First-principles data

1. CsMnMo2O8 in P-1: r2SCAN maximum spin magnetic moment on a single atom 3.700 μB
2. Cd2AsBr in No. 160: PBE+D3(BJ) (remark: without LO-TO splitting) highest phonon wavenumber at q = 0 (without LO–TO splitting) 208 1/cm
3. Fe5CoB6 in No. 38, under biaxial strain of +1.2% in the (100) plane: PET-OMat-S (machine-learned potential) volume 8.0 Å³ per atom
4. CrMoN2 in No. 164, under biaxial strain of +0.5% in the (10-10) plane: PBE (remark: doubtful) density of electronic states g(E) within roughly 0.2 eV on either side of the Fermi level 0.692 states/eV per atom, average Fermi velocity 4.303 10⁵ m/s, E_strain 0.997 meV/atom, average in-plane stress (σxx + σyy)/2 (tensile > 0) 3.736 GPa
5. TlReS4 in No. 141, at 2 gigapascals: HSE06@PBE calculated Eg 1.23 eV
6. BaTiO3 in No. 221, constrained to the SrTiO3 lattice: HSE06 calculated smallest valence-to-conduction band gap at the same k-point 3.348 eV [observed: unstrained BaTiO3 (Pm-3m): band gap 3.41 eV (thermal gap from high-temperature equilibrium conductivity (above 600 C), conductivity minimum vs PO2)]
7. Pb3Si5 in No. 25, uniaxially strained by +1% along [100]: r2SCAN distance from silicon to the furthest atom in its first coordination sphere 2.666 Å, mean lateral strain ε_lat -0.268 %
8. InGaPSb in No. 6, under biaxial strain of +0.75% in the (001) plane: PBE density of electronic states g(E) within roughly 0.2 eV on either side of the Fermi level 0.077 states/eV per atom, E_strain 0.911 meV/atom, average in-plane stress (σxx + σyy)/2 (tensile > 0) 0.725 GPa
9. K3TaNb2O9 in No. 8, under biaxial strain of +3% in the (001) plane: PBE (remark: doubtful) hole effective mass (harmonic mean over directions) 1.638 mₑ
10. Ga2PAs in No. 6, +2.4% biaxial strain in (010), no Poisson relaxation: HSE06@PBE calculated Eg 1.56 eV [observed: unstrained GaP0.5As0.5 (alloy, F-43m): band gap 2.05 eV]
11. Sc2AlGa3N6 in No. 6: MACE-MPA-0 (machine-learned potential) G_VRH 99.64 GPa, Young's modulus E in the Hill approximation 257.3 GPa, VRH Poisson's ratio 0.291, longitudinal wave speed cL in a polycrystal 7.798 km s⁻¹, shear sound speed (polycrystalline) 4.233 km s⁻¹, Debye temperature from elastic constants 648.2 K
12. CdMg3O4 in Cm, +5.4% shear strain between [010] and [001]: PBE0@PBE calculated Eg 3.93 eV
13. Pt3NiSi4 in No. 6: rSCAN (remark: doubtful: it includes the strain energy of another functional's geometry) formation energy from the elements -0.59 eV/atom
14. γ-MgH2 in No. 60, initially orthorhombic Pca2_1: WC calculated smallest valence-to-conduction band gap at the same k-point 3.602 eV
15. marcasite FeS2 in Pnnm, +3% biaxial strain in the (001) plane: LDA hole effective mass (harmonic mean over directions) 0.754 mₑ, E_strain 25.88 meV/atom, average in-plane stress (σxx + σyy)/2 (tensile > 0) 10.61 GPa
16. BN in No. 42: HSE06 calculated smallest valence-to-conduction band gap at the same k-point 5.911 eV [observed: BN (hexagonal layered, P63/mmc): smallest direct gap 6.36 eV (film, 300 K, photocurrent excitation spectroscopy)]